[HISS] Ge1 Rh2 Si1 Sr1 [P4/nmm]: atomic volume = 17.7 Å³ per atom
[HSE06] At1 Ba2 Na1 O6 [Fm-3m], -3.6% uniaxial strain along [001]: calculated direct gap E_g,dir = 2.928 eV, total energy per atom referenced to zero strain = 9.181 meV atom⁻¹, σ_uniaxial (tensile > 0) = -5.482 GPa
[optB88-vdW] Cd1 F6 K2 Zn1 [Fm-3m], on the lattice of Rb2CdZnF6: VRH Poisson's ratio = 0.299, longitudinal sound speed in the polycrystalline material = 5.222 km/s, polycrystalline transverse sound velocity = 2.797 km/s, elastic Debye temperature θ_D = 369.9 K
[HSE06+D3(BJ)] LuOBr [Pmmn]: electron effective mass m* = 0.36 m_0
[BEEF-vdW] C10H8Br2F2Sb2Pt [P-1]: calculated E_gap = 0.19 eV
[HSE06] Co2 Ni2 Pt3 [I4mm], +2.4% uniaxial strain along [110]: magnetic moment per atom = 1.01 μ_B/atom
[rev-vdW-DF2] BiSbSe3 [C2/m]: atomic volume = 27.7 Å³ per atom
[PBEsol] Al1 W1 Zr2 [P4/mmm]: wavenumber of the lowest-lying optical phonon at the Brillouin zone centre (negative if imaginary) = 135.7 cm-1
[PBEsol] YPt5 [Cm]: E_form = -0.60 eV atom⁻¹
[PBEsol] Ca1 Pb1 Te2 [P4/mmm]: bulk modulus B_0 = 43 GPa
[r2SCAN] ferberite (FeWO4) [P2/c]: ρ = 7.646 g/cc, avg. NN distance r_NN = 1.894 Å, a-axis length = 4.679 Å, lattice parameter b = 5.686 Å, c-axis length = 4.958 Å, ∠(a, c) of the conventional cell = 90.19 ° [measured: density = 7.51 g/cm³ (ferberite), a = 4.742, b = 5.716, c = 4.971 Å (single crystal, 300 K, single-crystal XRD, on the paper's own axes)]
[r2SCAN] CdZn4S3Se2 [I-4m2]: calculated E_gap = 1.88 eV
[r2SCAN+rVV10+SOC] Ag1 As2 Ba1 Cu1 [P4/nmm]: atomic volume = 21.1 Å³ per atom
[r2SCAN] Pd1 S1 Si1 [Pca2_1]: electron effective mass m* = 0.19 m_0
[HSE06] Sc2FeAl4Si2 [I4/mmm]: calculated E_gap = 0.00 eV
[PBEsol] Cu2 Ge1 Hg1 Se1 Te3 [Cm], -2.4% biaxial strain in the (001) plane: DOS near E_F (about ±0.2 eV) = 0.082 states/eV per atom, total energy per atom referenced to zero strain = 6.143 meV atom⁻¹, average in-plane stress (tensile positive) = -1.538 GPa